First-principles data

AgScS2 in P3m1 / r2SCAN+rVV10 / density 4.37 g/cm³ / cohesive energy 4.81 eV/atom
MgZr5Sb2 in P-4m2 / r2SCAN+rVV10 / magnetic moment 0.00 μB/atom
Ti3Sn11O7 in P2_1 / r2SCAN meta-GGA / formation energy -1.49 eV/atom
Ga11O15N in P1, (01-1) face / r2SCAN meta-GGA / surface energy 1.05 J/m2
RbYSiO4 in P2_12_12_1, temperature: 300 / Boltzmann equation in PET-MAD, on a structure that the potential relaxed and DFT didn't / share of the lattice thermal conductivity that is tunnelling between modes at 300 K by the Boltzmann equation in a learned potential 28.00 % / share of the heat-carrying phonons' scattering that is by four-phonon collisions at 300 K by the Boltzmann equation in a learned potential 7.0 % / free path beyond which half of the heat is carried at 300 K by the Boltzmann equation in a learned potential 5.1 nm / lattice thermal conductivity along a at 300 K by the Boltzmann equation in a learned potential 1.81 W/(m K) / lattice thermal conductivity along b at 300 K by the Boltzmann equation in a learned potential 1.63 W/(m K) / lattice thermal conductivity along c at 300 K by the Boltzmann equation in a learned potential 1.26 W/(m K)
La2ThGeNb2O12 in C2/c / r2SCAN meta-GGA / density 6.52 g/cm³ / energy above competing phases 10 meV/atom / cohesive energy 6.87 eV/atom
ZnPdIn2Te4 in I-42m, (110) surface / r2SCAN meta-GGA / surface energy 0.28 J/m2
Ni7O8 in Fm-3m, (211) face / r2SCAN meta-GGA / surface energy 1.94 J/m2
KHg in P-1 / r2SCAN meta-GGA / magnetic moment 0.00 μB/atom
FeAu2RhO4 in R-3m, temperature: 300 / Boltzmann equation in PET-OMat, on a structure that the potential relaxed and DFT didn't / share of the lattice thermal conductivity that is tunnelling between modes at 300 K by the Boltzmann equation in a learned potential 0.50 % / share of the heat-carrying phonons' scattering that is by four-phonon collisions at 300 K by the Boltzmann equation in a learned potential 14.1 % / free path beyond which half of the heat is carried at 300 K by the Boltzmann equation in a learned potential 72.1 nm / lattice thermal conductivity along a at 300 K by the Boltzmann equation in a learned potential 25.86 W/(m K) / lattice thermal conductivity along b at 300 K by the Boltzmann equation in a learned potential 25.86 W/(m K) / lattice thermal conductivity along c at 300 K by the Boltzmann equation in a learned potential 29.81 W/(m K)
Ni2(TeO3)F2 in Pnma, temperature: 300 / Boltzmann equation in r2SCAN+U (remark: without scattering by spins) / mean lattice thermal conductivity at 300 K by the Boltzmann equation in r2SCAN+U 5.57 W/(m K) / lattice thermal conductivity in its worst direction at 300 K by the Boltzmann equation in r2SCAN+U 4.69 W/(m K) / ratio of the best direction's lattice thermal conductivity to the worst's at 300 K by the Boltzmann equation in r2SCAN+U 1.52
HfTiB2 in Pmc21, spin-orbit: if heavy / the Boltzmann equation for a metal (on r2SCAN's electron-phonon coupling, with PBEsol's spin-orbit correction) / phonon-limited resistivity at 300 K in r2SCAN, with any correction for spin-orbit coupling 20.15 μΩ cm / phonon-limited resistivity at 300 K along the best direction in r2SCAN, with any correction for spin-orbit coupling 12.40 μΩ cm / ratio of the highest to the lowest resistivity by direction in r2SCAN, with any correction for spin-orbit coupling 2.51 / mean free path of electrons at 300 K in r2SCAN, with any correction for spin-orbit coupling 6.0 nm / Drude lifetime of the electrons at 300 K in r2SCAN, with any correction for spin-orbit coupling 12.4 fs / resistivity at 300 K of a square wire 8 nm wide in r2SCAN, with any correction for spin-orbit coupling 17.7 μΩ cm
alpha-NF3 / r2SCAN+rVV10 / magnetic moment 0.00 μB/atom
NbON in Pca2_1 / DD-RSH-CAM with spin-orbit coupling / calculated excess of the least direct gap over the band gap by DD-RSH-CAM 0.00 eV
LiZn14Pd4AlO20 in P-42m, temperature: 300, grain: 20 / r2SCAN meta-GGA / lattice thermal conductivity along c at 300 K by the Boltzmann equation in r2SCAN 10.22 W/(m K)
Ba3V2S8 in I-43d, temperature: 300, mass of: S, mass: 79.0 / Boltzmann equation in r2SCAN, with S's mass set to 79 / share of the lattice thermal conductivity that is tunnelling between modes at 300 K by the Boltzmann equation in r2SCAN, with one element's mass changed 59.06 % / share of the heat-carrying phonons' scattering that is by four-phonon collisions at 300 K by the Boltzmann equation in r2SCAN, with one element's mass changed 14.2 % / free path beyond which half of the heat is carried at 300 K by the Boltzmann equation in r2SCAN, with one element's mass changed 5.8 nm / lattice thermal conductivity along a at 300 K by the Boltzmann equation in r2SCAN, with one element's mass changed 0.35 W/(m K) / lattice thermal conductivity along b at 300 K by the Boltzmann equation in r2SCAN, with one element's mass changed 0.35 W/(m K) / lattice thermal conductivity along c at 300 K by the Boltzmann equation in r2SCAN, with one element's mass changed 0.35 W/(m K)
Cs4Ti3SiB4O16 in I-42m / r2SCAN meta-GGA / bulk modulus 137 GPa
Ba2Pd in I4_1/amd / DFT (PBEsol) / shear modulus 10 GPa / Young's modulus 24 GPa
CaIn2P2 in P6_3/mmc / r2SCAN+rVV10 / volume 24.5 Å³/atom [measured: volume 24.39 Å³/atom (90 K, diffraction)]
ZnTiN2 in Pna21 / r2SCAN meta-GGA / bulk modulus 171 GPa
TaZn3 in Pm-3m / r2SCAN+rVV10 / spin polarisation of the current, negative for the minority spin 0.00 % / root-mean-square Fermi velocity 6.87 10⁵ m/s / lowest plasma frequency of any direction 4.91 eV / resistivity times mean free path 14.9 10⁻¹⁶ Ω m² / resistivity times mean free path, along the best axis 14.9 10⁻¹⁶ Ω m² / resistivity times mean free path, along the worst axis 14.9 10⁻¹⁶ Ω m²
Cs6Ni3As2P4 in Cmcm / r2SCAN meta-GGA / magnetic moment 0.00 μB/atom
NiF2 in Pa-3 / a learned potential, harmonic, on a structure that the potential relaxed and DFT didn't / lowest optical phonon at Γ (negative if imaginary) by a learned potential 152 cm⁻¹ / highest phonon at Γ without the LO shift by a learned potential 471 cm⁻¹ / lowest phonon among the waves that double the cell (negative if imaginary) by a learned potential 109 cm⁻¹ / most imaginary phonon (negative, or 0 if there is none) by a learned potential 0 cm⁻¹ / top of the phonon spectrum by a learned potential 516 cm⁻¹ / mean phonon frequency by a learned potential 304 cm⁻¹
orthorhombic ZnGeN2 / evGW0 from r2SCAN / least direct gap by evGW0 3.66 eV [measured: band gap 3.2 eV]